{"formula": "Mn3Ir", "sg": "P63/mmc", "xc": "r²SCAN", "remark": "without LO-TO splitting", "highest-frequency Γ mode without LO–TO splitting [cm-1]": 308}
{"formula": "WTaO4", "sg": "P-421m", "xc": "r²SCAN", "mean density of states in a window of roughly ±0.4 eV centred on E_F [states/eV per atom]": 0.336}
{"formula": "In2Al3P2As3", "sg": "R3m", "xc": "r²SCAN", "E_form [eV/atom]": -0.53}
{"formula": "SnSTe", "sg": "F-43m", "case": "constrained to the MoSTe lattice", "xc": "CHGNet 0.3.0 (machine-learned potential)", "G_VRH [GPa]": 4.29, "E_Hill [GPa]": 12.73, "second-order elastic constant C11 [GPa]": 143.2, "second-order elastic constant C12 [GPa]": 133.5, "second-order elastic constant C44 [GPa]": 3.93, "Poisson's ratio (Hill)": 0.484}
{"formula": "CdZnS2", "sg": "R3m", "case": "-2.4% uniaxial strain along [0001], other dimensions held", "xc": "Stillinger-Weber (force field)", "strain energy per atom [meV atom⁻¹]": 5.995, "uniaxial stress (tension positive) [GPa]": -3.771}
{"formula": "Ca3Ni2Al7", "sg": "R-3m", "xc": "GGA-PBE", "atomic volume [Å³ per atom]": 18.9}
{"formula": "BiSbTe3", "sg": "R3m", "case": "ε = -4.5% along [11-20], all other strain components zero", "xc": "SevenNet-0+D3(BJ) (machine-learned potential)", "strain energy per atom [meV atom⁻¹]": 13.90, "uniaxial stress (tension positive) [GPa]": -3.200}
{"formula": "O3-NaCrO2", "sg": "R-3m", "case": "-2% uniaxial strain along [1-100]", "xc": "GGA-PBEsol", "remark": "not the ground state", "magnetization M [μB/atom]": 0.75}
{"formula": "beta-FeB", "sg": "Pnma", "case": "spins ferromagnetic", "xc": "LDA", "magnetization M [μB/atom]": 0.55, "expt.": "FeB (beta-FeB type, Pnma): saturation moment per atom = 0.55 μB (4 K, magnetometry)"}
{"formula": "ordered Mo0.5W0.5Co3", "sg": "P-6m2", "xc": "r²SCAN", "mean density of states in a window of roughly ±0.2 eV centred on E_F [states/eV per atom]": 0.638, "near-E_F spin polarization [%]": 21.40, "maximum atom-resolved spin moment [Bohr magnetons]": 0.810}
{"formula": "Al2InBP4", "sg": "P3m1", "xc": "GW (G0W0 from PBE)", "calculated bandgap [eV]": 0.81}
{"formula": "Nb3WS7Se", "sg": "P3m1", "case": "biaxial ε_∥ = -0.5%, (0001) plane", "xc": "PBE+D3(BJ)", "cell parameter a [Å]": 3.259, "c-axis length [Å]": 24.17, "theoretical density [g/cm^3]": 5.721, "avg. NN distance r_NN [Å]": 2.457, "shortest S nearest-neighbour distance [Å]": 2.429, "largest S–ligand distance in the first coordination shell [Å]": 2.458}
{"formula": "NaCrSe2", "sg": "R-3m", "case": "+4.5% shear strain between [0001] and [1-100]", "xc": "SCAN", "magnetization M [μB/atom]": 0.75, "expt.": "unstrained NaCrSe2 (R-3m): saturation moment per atom = 0.75 μB (single crystal, in a saturating field, 2 K, SQUID magnetometry)"}
{"formula": "O3-NaRhO2", "sg": "R-3m", "case": "+3% biaxial strain in the (0001) plane", "xc": "r²SCAN", "atomic volume [Å³ per atom]": 11.1, "expt.": "unstrained NaRhO2 (R-3m): volume = 10.75 Å³/atom (diffraction)"}
{"formula": "příbramite (CuSbSe2)", "sg": "Pnma", "xc": "PET-OMAD-S (machine-learned potential)", "atomic volume [Å³ per atom]": 23.0}
{"formula": "InZr3Hf2", "sg": "P-6m2", "xc": "GGA-PBEsol", "atomic volume [Å³ per atom]": 22.2}
{"formula": "B2 RuSi", "case": "under biaxial strain of +2% in the (001) plane, other dimensions fixed", "xc": "r²SCAN", "calculated bandgap [eV]": 0.00, "expt.": "unstrained RuSi (P213): band gap = 0.31 eV (activated resistivity)"}
{"formula": "Ta2O5", "sg": "Cmmm", "case": "shear strain of +3% between the [010] and [100] directions", "xc": "LDA", "avg. NN distance r_NN [Å]": 1.923, "shortest O nearest-neighbour distance [Å]": 1.895, "largest O–ligand distance in the first coordination shell [Å]": 2.177}
{"formula": "ordered NbAs0.5P0.5", "sg": "Imm2", "case": "shear strain of +1.5% between the [010] and [100] directions", "xc": "PET-OMat-S (machine-learned potential)", "strain energy per atom [meV atom⁻¹]": 2.029, "τ [GPa]": 2.492}
{"formula": "PrN2", "sg": "Fm-3m", "case": "at 6 GPa", "xc": "GGA-PBE", "atomic volume [Å³ per atom]": 15.6}
{"formula": "AlBN2", "sg": "R3m", "case": "at 5 GPa", "xc": "GW (G0W0 from PBE)", "calculated direct band gap [eV]": 5.500}
{"formula": "w-BAs", "xc": "GFN1-xTB (tight binding)", "atomic volume [Å³ per atom]": 13.1, "expt.": "BAs (F-43m): volume = 13.63 Å³/atom (diffraction)"}
{"formula": "AlInAsSb", "sg": "P3m1", "case": "[11-20] axis strained uniaxially by -0.5%", "xc": "PET-OMat-S+D3(BJ) (machine-learned potential)", "strain energy per atom [meV atom⁻¹]": 0.151, "uniaxial stress (tension positive) [GPa]": -0.315}
{"formula": "SnCuO2", "sg": "P4mm", "case": "biaxial ε_∥ = -3.6%, (001) plane", "xc": "PBE+D3(BJ)", "cell parameter a [Å]": 3.692, "avg. NN distance r_NN [Å]": 1.981, "shortest O nearest-neighbour distance [Å]": 1.898, "largest O–ligand distance in the first coordination shell [Å]": 1.898}
{"formula": "TiZr2HfO8", "sg": "P-4m2", "xc": "HSE", "calculated direct band gap [eV]": 3.807}
{"formula": "Nb2VN3", "sg": "C2/m", "case": "+1% biaxial strain in the (001) plane", "xc": "r²SCAN", "largest Nb–ligand distance in the first coordination shell [Å]": 2.239, "out-of-plane strain ε_⊥ for the (001) orientation [%]": -0.632}
{"formula": "SrHfCu10", "sg": "P6/mmm", "xc": "LDA", "second-order elastic constant C44 [GPa]": 52.95, "Poisson's ratio (Hill)": 0.330, "longitudinal acoustic velocity (polycrystalline average) [km s⁻¹]": 4.925, "aggregate shear-wave velocity V_S [km s⁻¹]": 2.484, "θ_D from elastic constants [K]": 348.1}
{"formula": "Cd6HgTe7", "sg": "R3m", "case": "+1.5% uniaxial strain along [0001]", "xc": "GGA-PBE", "atomic volume [Å³ per atom]": 36.7}
{"formula": "CaF2-type Ga2Pt", "xc": "GGA-PBE", "remark": "without LO-TO splitting", "highest-frequency Γ mode without LO–TO splitting [cm-1]": 162}
{"formula": "NbZrHf2O8", "sg": "Pmm2", "case": "under biaxial strain of +2.4% in the (010) plane, other dimensions fixed", "xc": "PBEsol+SOC", "remark": "doubtful", "mean density of states in a window of roughly ±0.4 eV centred on E_F [states/eV per atom]": 0.249}
{"formula": "WSeTe", "sg": "P63mc", "case": "[11-20] axis strained uniaxially by +2%", "xc": "GW (G0W0 from PBE)", "calculated direct band gap [eV]": 1.628}
{"formula": "TaNb2P3", "sg": "Fdd2", "xc": "BLYP", "E_form [eV/atom]": -0.85}